DFT results

Task: estimate the r2SCAN meta-GGA result for Ca$_2$Pd$_3$AgAl$_4$ in P$\bar{4}$m2, No. 115.
Answer: mean Bader basin volume V$_{Bader}$ of Ca 14.2 Å3, mean Bader basin volume V$_{Bader}$ of Pd 32.1 Å3, mean Bader basin volume V$_{Bader}$ of Ag 26.0 Å3 and mean Bader basin volume V$_{Bader}$ of Al 10.7 Å3

Task: estimate the HSE06 hybrid DFT result for Cs3SmTb2Te6 in C2/m (remark: 4f levels left out).
Answer: calculated electronic band gap 1.87 eV

Task: estimate the r2SCAN meta-GGA result for Sr$_2$Ni$_3$AgAs$_4$ in P$\bar{4}$m2, No. 115.
Answer: intensity reflection coefficient at 450 nm 26 %, intensity reflection coefficient at 550 nm 35 %, intensity reflection coefficient at 633 nm 55 % and intensity reflection coefficient at 650 nm 58 %

Q: What does r2SCAN meta-GGA give for CaAgScSe$_3$ in P2$_1$/m, No. 11?
A: The theoretical density is 5.17 g/cm3.

Task: estimate the r²SCAN+SOC result for C8H6O6Pb in P-1.
Answer: SOC-induced valence-band spin splitting 0.00 meV, valence-band spin-splitting strength α$_v$ 0.00 eV Å, conduction-electron spin splitting 0.00 meV and CB spin-splitting coefficient α 0.00 eV Å

Task: estimate the r2SCAN meta-GGA result for Ta$_4$W$_5$ in P$\bar{3}$m1, No. 164.
Answer: optical absorption per unit volume of a small spherical particle in water between 400 and 700 nm 12 μm²/μm³ and optical absorption per unit volume of a small spherical particle in water between 700 and 1350 nm 5.0 μm²/μm³

Q: What does r²SCAN+SOC give for KCrF3 in P4/mmm?
A: The magnetic anisotropy constant K is 0.99 MJ/m³ and the E$_{MCA}$ is 0.45 meV per magnetic atom.

Task: estimate the r2SCAN meta-GGA result for PdBe$_{12}$ in I4/mmm, No. 139.
Answer: average imaginary part of the interband relative permittivity (800–2500 nm) 28

Q: What does r2SCAN meta-GGA give for Ra$_4$Ni$_3$CoS$_8$ in Amm2, No. 38?
A: The number of electrons in occupied 3d states per Ni atom is 8.5, the DOS-weighted average of E − E$_F$ over occupied Ni 3d states is -2.85 eV, the number of electrons in occupied 3d states per Co atom is 7.5, the DOS-weighted average of E − E$_F$ over occupied Co 3d states is -2.97 eV, the number of electrons in occupied 3p states per S atom is 5.2 and the DOS-weighted average of E − E$_F$ over occupied S 3p states is -3.02 eV.

Task: estimate the r2SCAN meta-GGA result for Cu5Ge2 in R3m.
Answer: interband imaginary permittivity ε″ at 0.5 eV 61, interband imaginary permittivity ε″ at 0.75 eV 48, interband imaginary permittivity ε″ at 1 eV 20, interband imaginary permittivity ε″ at 1.25 eV 9.7, interband imaginary permittivity ε″ at 1.5 eV 6.2 and interband imaginary permittivity ε″ at 2 eV 4.7

Task: estimate the HSE06 hybrid DFT result for HgAl$_2$Te$_3$Se in P1, No. 1.
Answer: calculated electronic band gap 1.98 eV

Q: What does r²SCAN+U give for UK2Cl6 in No. 2?
A: The minimum uranium–chlorine bond distance d$_{min}$ is 2.63 Å and the minimum potassium–chlorine bond distance d$_{min}$ is 3.10 Å.

Q: What does r2SCAN meta-GGA give for Cu$_5$Zn$_4$ in I4/mmm, No. 139 (remark: metallic, and in good metals electrons carry most of the heat)?
A: The Pugh's ratio B/G is 3.44, the longitudinal speed of sound is 4.63 km s⁻¹, the shear sound velocity is 2.12 km s⁻¹, the average elastic wave velocity v$_m$ is 2.39 km s⁻¹, the Debye temperature θ$_D$ is 307 K and the κ$_L$,min is 0.92 W/(m·K).

Task: estimate the HSE06 hybrid DFT result for Ba$_2$CoTiO$_6$ in C2/m, No. 12.
Answer: calculated electronic band gap 2.03 eV

Task: estimate the r2SCAN meta-GGA result for TaMnPt$_2$ in I4/mmm, No. 139 (remark: metallic, and in good metals electrons carry most of the heat).
Answer: Pugh's ratio B/G 2.05, longitudinal speed of sound 4.67 km s⁻¹, shear sound velocity 2.54 km s⁻¹, average elastic wave velocity v$_m$ 2.83 km s⁻¹, Debye temperature θ$_D$ 340 K and κ$_L$,min 0.88 W/(m·K)

Q: What does HSE06 hybrid DFT give for Al$_2$O$_3$ in P2$_1$/c, No. 14?
A: The calculated E$_g$ (direct) is 6.37 eV and the calculated fundamental gap including spin–orbit effects is 6.37 eV.
Experiment gives Al2O3 (R-3c) a band gap of 9.0 eV. Experiment gives Al2O3 (phase not stated) a band gap of 9.1 eV (single crystal, from linear temperature dependence to 0 K, VUV reflectance).

Q: What does r2SCAN meta-GGA give for CsLi3Y2S5 in Cmcm?
A: The minimum lithium–sulfur bond distance d$_{min}$ is 2.38 Å, the minimum yttrium–sulfur bond distance d$_{min}$ is 2.68 Å and the minimum cesium–sulfur bond distance d$_{min}$ is 3.45 Å.

Q: What does r²SCAN+U give for W$_2$O$_5$ in Cmmm, No. 65?
A: The net magnetic moment μ is 0.29 μB/atom.

Q: What does r²SCAN+rVV10 shifted to the HSE06 gap give for C$_{12}$H$_{16}$B$_2$CaO$_6$ in P$\bar{1}$, No. 2?
A: The long-wavelength refractive index is 1.71, the high-frequency dielectric constant is 2.94, the refractive index at a wavelength of 589 nm is 1.75, the double refraction at long wavelengths is 0.175, the optical anisotropy Δn (589 nm) is 0.196 and the constringence is 28.

Q: What does r2SCAN meta-GGA give for LaMg2Ni in Cmcm?
A: The absolute value of the nuclear quadrupole coupling constant of magnesium is 2.88 MHz, the highest nuclear quadrupole resonance frequency of magnesium is 0.775 MHz, the V$_{zz}$(Ni) is 6.61 ×10²¹ V/m², the Ni quadrupolar asymmetry parameter η$_Q$ is 0.30, the absolute value of the nuclear quadrupole coupling constant of nickel is 25.9 MHz and the highest nuclear quadrupole resonance frequency of nickel is 13.1 MHz.

Q: What does HSE06 hybrid DFT give for Cs$_4$AtBr$_3$ in Cmmm, No. 65?
A: The calculated electronic band gap is 4.59 eV.

Task: estimate the r2SCAN meta-GGA result for YAl$_6$Si$_{18}$O$_2$N$_{30}$ in P1, No. 1.
Answer: spacing between the uppermost valence band and the next one of like spin 0.02 eV

Task: estimate the r2SCAN meta-GGA result for Sc$_4$InS$_2$ in Cmcm, No. 63.
Answer: V$_{zz}$(In) 7.75 ×10²¹ V/m², In quadrupolar asymmetry parameter η$_Q$ 0.07, absolute value of the nuclear quadrupole coupling constant of indium 145 MHz, highest nuclear quadrupole resonance frequency of indium 24.1 MHz, V$_{zz}$(S) -0.94 ×10²¹ V/m² and S quadrupolar asymmetry parameter η$_Q$ 0.75

Q: What does r2SCAN meta-GGA give for Hf$_2$TiPt$_4$Sb$_4$ in I$\bar{4}$2m, No. 121?
A: The elastic tensor component C$_{11}$ is 185 GPa, the elastic tensor component C$_{12}$ is 103 GPa, the elastic tensor component C$_{13}$ is 100 GPa, the elastic tensor component C$_{33}$ is 189 GPa, the elastic tensor component C$_{44}$ is 60.0 GPa and the elastic tensor component C$_{66}$ is 66.6 GPa.